formula, symmetry, system, functional, remark, result, measured
Li2AgTaO4, P-6m2, -, DFT (PBEsol), -, mean atomic volume 12.8 A^3/atom, -
trigonal ClPZr, P3m1, -2.4% isotropic strain within the (0001) plane, DFT (LDA), -, "elastic strain energy 11.02 meV per atom; average in-plane normal stress (+ tensile, − compressive) -3.481 GPa", -
cubic ClCsO4, -, "ε_[110] = +0.5%, uniaxial", PBE+D3(BJ), -, electron band mass 0.57 m₀, -
hexagonal Al2Sb3Sc, P-6m2, -, PET-OMAD-S (machine-learned potential), -, K_0 66 GPa, -
wurtzite aluminum phosphide, -, -, WC, -, calculated electronic band gap 1.85 eV, AlP (F-43m): band gap 2.45 eV (300 K)
orthorhombic CdMgSeTe, Pmm2, with the lattice vectors of MgZnSeTe, PET-OMat-S (machine-learned potential), -, minimum optical phonon frequency ω_min at the Γ point (imaginary modes negative) 27.41 cm⁻¹, -
monoclinic Sb6SeTe8, Cm, -, HSE06@PBE, doubtful: the gap is so narrow that the bands may be crossed or inverted, calculated smallest valence-to-conduction band gap at the same k-point 0.090 eV, -
hexagonal Ru3SiSnY, P-6m2, -, DFT (PBE), -, cell parameter a 5.670 angstrom; cell length c 3.899 angstrom; density 8.245 g/cm³; average nearest-neighbour interatomic distance 2.637 angstrom; minimum distance from Ru to its nearest neighbors 2.485 angstrom; d_max from Ru to its first coordination shell 3.002 angstrom, -
cubic potassium hexabromoselenate, Fm-3m, +0.5% isotropic strain within the (001) plane, PET-OMAD-S (machine-learned potential), -, mean atomic volume 30.9 A^3/atom, unstrained K2SeBr6 (Fm-3m): volume 30.91 Å³/atom (diffraction)
TiSiO4, Cmmm, +0.5% biaxial strain in the (010) plane, rigid-ion Morse (force field), -, minimum optical phonon frequency ω_min at the Γ point (imaginary modes negative) -55.95 cm⁻¹, -
zinc blende germanium carbide, F-43m, -, HSE03, -, calculated smallest valence-to-conduction band gap at the same k-point 4.343 eV, -
tetragonal Mg3SSe2, I-4m2, -, PET-OMat-S (machine-learned potential), -, C44 23.35 GPa; isotropic Poisson ratio (VRH) 0.345; polycrystalline longitudinal sound velocity 4.963 km/s; polycrystalline transverse sound velocity 2.414 km/s; θ_D from elastic constants 273.9 K, -
trigonal AuPdSn2, P-3m1, "uniaxial ε_[0001] = +1.5%, ε_⊥ = 0", revPBE, -, D(E) averaged from about 0.2 eV below to about 0.2 eV above E_F 0.374 states/eV per atom; average Fermi velocity 9.167 10⁵ m/s, -
h-boron nitride, P63/mmc, "uniaxial ε_[11-20] = +1.6%, ε_⊥ = 0", GW (G₀W₀@PBE), -, calculated smallest valence-to-conduction band gap at the same k-point 5.021 eV, "BN (hexagonal (layered), P63/mmc): smallest direct gap 6.42 eV (film, 300 K, photocurrent excitation spectroscopy)"
trigonal MoS7SeW3, P3m1, "+2% biaxial strain in (0001), no Poisson relaxation", HSE06@PBE, -, calculated smallest valence-to-conduction band gap at the same k-point 1.333 eV, -
trigonal S5SeZn6, P3m1, -, DFT (r2SCAN), doubtful: it includes the strain energy of another functional's geometry, formation enthalpy -0.97 eV/atom, -